compound; symmetry; case; measured; theory; remark; result
cubic Li2O; Fm-3m, No. 225; -; C44 59 GPa (300 K, inelastic neutron scattering); LAK; -; "stiffness matrix element C44 62.4 GPa; stiffness matrix element C66 62.4 GPa"
hexagonal Ba10Bi3Sb3; P-62m, No. 189; -; -; r2SCAN+rVV10; -; volume per atom 43 Å³ per atom
triclinic C10H12N2O2; P-1, No. 2; -; -; r2SCAN+rVV10 shifted to the HSE06 gap; -; reciprocal dispersive power 11
monoclinic TaPd3Au; C2/m, No. 12; Mössbauer signal from 197Au nuclei; -; r²SCAN; -; "Au quadrupole splitting -0.98 mm/s; main component V_zz of the EFG tensor at Au -8.43 ×10²¹ V/m²; EFG asymmetry (Au) 0.76"
Pd4Pt2In; C2/m; -; -; r²SCAN; -; "main component V_zz of the EFG tensor at Pt 3.43 ×10²¹ V/m²; EFG asymmetry (Pt) 0.94"
orthorhombic CaLaIr2Ga; Imm2, No. 44; -; -; r²SCAN; -; "main component V_zz of the EFG tensor at Ir -38.2 ×10²¹ V/m²; EFG asymmetry (Ir) 0.66; magnitude of C_Q(Ir) 753 MHz; frequency of the uppermost Ir NQR line 403 MHz"
tetragonal Ba4SrO5; I4/m, No. 87; substitutional vanadium impurity at the Sr site, growth conditions most conducive to defect formation; -; r2SCAN with HSE06 band edges; further charges may be stable; "defect formation energy ΔH_D,q (q = +3, E_F = E_V) -5.85 eV; defect formation energy ΔH_D,q (q = +1, E_F = E_V) -1.26 eV"
cubic TiVRhIn; F-43m, No. 216; -; -; r²SCAN; -; "magnetic ordering (Curie) temperature 530 K; magnetic transition temperature (MFA) 710 K; Curie–Weiss temperature 710 K; spin stiffness D 351 meV Å²; exchange stiffness coefficient 6.6 pJ/m"
Y5AuGa4; P4/mmm; 197Au Mössbauer spectrum; -; r²SCAN; -; Au quadrupole splitting -0.05 mm/s
MnNi2Pd9; P4/mmm; -; -; r2SCAN+SOC; -; "orbital magnetic moment of manganese with spins along c 0.014 μB; manganese orbital moment m_orb for S ∥ a 0.015 μB"
P4_2/nmc HfO2(001) with a Fd-3m MgAl2O4(100) overlayer; -; -; -; r2SCAN+rVV10; -; "W_sep 2.27 J/m²; interface dipole -1.04 eV"
Sc in place of Ni at the interface of NiGe(101) on Ge(111); -; 0.9×10¹⁴ per cm²; -; r²SCAN; "another sort of site lies lower; a nearly equal site gives another shift; the Fermi level reaches a band edge; an idealized interface; this method failed its lab check"; n-type SBH modulation by the interfacial dopant, relative to the undoped contact -0.03 eV